formula, symmetry, system, theory, remark, result, observed
ThRhSn, P-62m, (11-21) surface, PET-MAD, -, MLIP molecular adsorption energy of N₂ (MLIP-relaxed structures) -0.74 eV, -
PdAc₂O₄, No. 139, -, DFT (r2SCAN), -, bulk elastic modulus 126 GPa, -
Li-doped ZnTe (10^17.27 cm⁻³) grown at 770 °C with an anion share of 1, -, -, HSE (33% exact exchange) defect energies in mass action, -, decimal logarithm of the hole number density per cubic centimetre 17.55; log₁₀(compensating charge density/cm⁻³) 13.5; log₁₀ of the solubility C_sol in cm⁻³ 19.89; dopant chemical potential relative to saturation -0.802 eV, -
AgCdSb₂O₇, No. 74, "neutral oxygen vacancy, O-rich", DFT (r2SCAN), -, E_f 1.13 eV, -
(100)-oriented PdCu₇ surface, No. 225, -, DFT (PBE), -, surface energy per unit area 1.47 J m-2, -
1e15 cm⁻³ doped GaAs of thickness 0.7 µm, -, -, VASP (PBE), -, electrical breakdown voltage 18.0 V; log10 tunneling leakage at breakdown 3.04 A/cm²; e⁻ drift velocity at breakdown 0.551 10⁷ cm/s; field at which the hole ionization coefficient β equals 10⁴ cm⁻¹ 0.215 MV/cm, -
(110)-oriented PdPb₂ surface, No. 225, -, r2SCAN+rVV10, -, surface energy per unit area 0.72 J m-2, -
InSnF3, P212121, -, optB86b-vdW, -, theoretical density 5.04 g/cm^3; energy relative to competing phases 22 meV/atom, -
antifluorite K₂Se, -, -, r2SCAN+rVV10, -, volume 37.0 Å³ per atom, volume 37.69 Å³/atom (diffraction)
In₄TiGe₃O₁₄, No. 166, -, hybrid DFT (HSE06), -, calculated band-gap energy 2.96 eV, -
"Si-doped AlGaN (86% Al, [Si] = 10^19 cm⁻³) grown at 1300 °C with Δμ(N) = −1 eV", -, -, "VASP (PBEsol, Makov-Payne)", -, base-10 logarithm of the conduction-band electron density in cm⁻³ 18.99; base-10 logarithm of the number of fixed negative charges per cubic centimeter 16.98; supersaturation of the n-type dopant -0.0284 eV, -
"BAs doped to 10^18.5 cm⁻³ with beryllium, grown at 900 °C in 10^−1 bar of hydrogen with the anion chemical potential a fraction 0 of the way from the anion-poor to the anion-rich limit, and subsequently annealed at 600 °C", -, -, VASP (PBEsol), -, decimal logarithm of the hole number density per cubic centimetre 18.42; dopant chemical potential relative to saturation -0.547 eV, -
NdCoC₂, No. 38, -, DFT (r2SCAN), 4f moments left out, net magnetic moment μ 0.00 μ_B/atom, -
PaNiSb₂, No. 129, -, DFT (r2SCAN), -, volume 21.7 Å³ per atom, -
MoRhP, No. 62, -, DFT (r2SCAN), -, volume 13.6 Å³ per atom, -
BaOs₂P₂, No. 139, -, DFT (PBE), -, net magnetic moment μ 0.00 μ_B/atom, -
ScAl₂N₃, No. 36, -, DFT (r2SCAN), -, net magnetic moment μ 0.00 μ_B/atom, -
NdZnON, No. 186, -, DFT (r2SCAN), -, volume 18.1 Å³ per atom, -
KVO₃·H₂O, No. 4, -, DFT (r2SCAN), -, volume 12.8 Å³ per atom, -
DyNiZn, No. 189, -, DFT (r2SCAN), 4f moments left out, net magnetic moment μ 0.00 μ_B/atom, -
Tb₅MgNi₂, No. 140, -, DFT (r2SCAN), 4f moments left out, net magnetic moment μ 0.00 μ_B/atom, -
Pt₃Sn on Ru(0001) at 150 °C, -, -, RPBE energies in a Boltzmann average over cells with 0 to 3 CO, -, surface coverage of adsorbed CO 0.00 ML, -
rock-salt VH, Fm-3m, -, DFT (r2SCAN), -, calculated band-gap energy 0.00 eV, -
YCuSe₂, No. 10, -, hybrid DFT (HSE06), -, calculated band-gap energy 1.61 eV, -
ATO-type SiO2 at 315 K and 8 bar, -, -, PBE-D3(BJ), -, framework energy relative to the quartz phase 8.5 kJ/mol per T, -
"Ge: the Ge(001) surface with 3 O and 2 H added, structure a45d47", -, -, our DFT code (PBEsol), -, energy change from the start -0.31 eV, -
YNi2Th2N5, Immm, -, DFT (r2SCAN), -, volume 13.2 Å³ per atom, -
(111)-oriented MgPdBi surface, No. 216, -, r2SCAN+rVV10, -, surface energy per unit area 0.93 J m-2, -
Rh2VTe4, C2/m, -, DFT (r2SCAN), -, volume 23.1 Å³ per atom, -
(110)-oriented Tl₂Pt₂O₇ surface, No. 227, -, r2SCAN+rVV10, -, semilocal electron affinity χ = E_vac − E_C 4.63 eV; VBM depth below vacuum (semi-local functional) 5.72 eV, -
(211)-oriented YRu surface, No. 221, -, DFT (PBE), -, electron work function 3.36 eV, -
HfAsS₄, No. 6, -, r2SCAN+rVV10, -, net magnetic moment μ 0.00 μ_B/atom, -